Compound	Symmetry	Theory	Result	experimental value
SrSn2As2	R-3m	r2SCAN+rVV10	arithmetic mean of the phonon frequencies 119 cm^-1; first-moment Debye temperature 227 K; largest phonon DOS gap 0 cm^-1; zero-point vibrational energy 22.0 meV atom⁻¹; c_v at 298 K 0.255 J g⁻¹ K⁻¹	-
DyPtBi	F-43m	DFT-r2SCAN	arithmetic mean of the phonon frequencies 102 cm^-1; first-moment Debye temperature 195 K; largest phonon DOS gap 0 cm^-1; zero-point vibrational energy 18.9 meV atom⁻¹; c_v at 298 K 0.129 J g⁻¹ K⁻¹	-
CdIn4I6	P4/mnc	r2SCAN+rVV10	first moment of the normalized cadmium partial phonon density of states 81 cm^-1; first moment of the normalized indium partial phonon density of states 45 cm^-1; first moment of the normalized iodine partial phonon density of states 67 cm^-1	-
TaW7	P4/mmm	DFT-r2SCAN	first moment of the normalized tantalum partial phonon density of states 169 cm^-1; first moment of the normalized tungsten partial phonon density of states 164 cm^-1	-
2H-NbS2	-	r2SCAN+rVV10	arithmetic mean of the phonon frequencies 252 cm^-1; first-moment Debye temperature 483 K; largest phonon DOS gap 0 cm^-1; zero-point vibrational energy 46.8 meV atom⁻¹; c_v at 298 K 0.417 J g⁻¹ K⁻¹	Debye temperature = 304 K (powder, calorimetric, relaxation calorimetry)
PdSbSe	P213	DFT-r2SCAN	first moment of the normalized palladium partial phonon density of states 135 cm^-1; first moment of the normalized antimony partial phonon density of states 128 cm^-1; first moment of the normalized selenium partial phonon density of states 142 cm^-1	-
ZnCr5S8	I-4m2	DFT-r2SCAN	arithmetic mean of the phonon frequencies 246 cm^-1; first-moment Debye temperature 472 K; largest phonon DOS gap 0 cm^-1; zero-point vibrational energy 45.8 meV atom⁻¹; c_v at 298 K 0.528 J g⁻¹ K⁻¹	-
Sc6TaO12	R-3	DFT-r2SCAN	arithmetic mean of the phonon frequencies 343 cm^-1; first-moment Debye temperature 658 K; largest phonon DOS gap 106 cm^-1; zero-point vibrational energy 63.8 meV atom⁻¹; c_v at 298 K 0.577 J g⁻¹ K⁻¹	-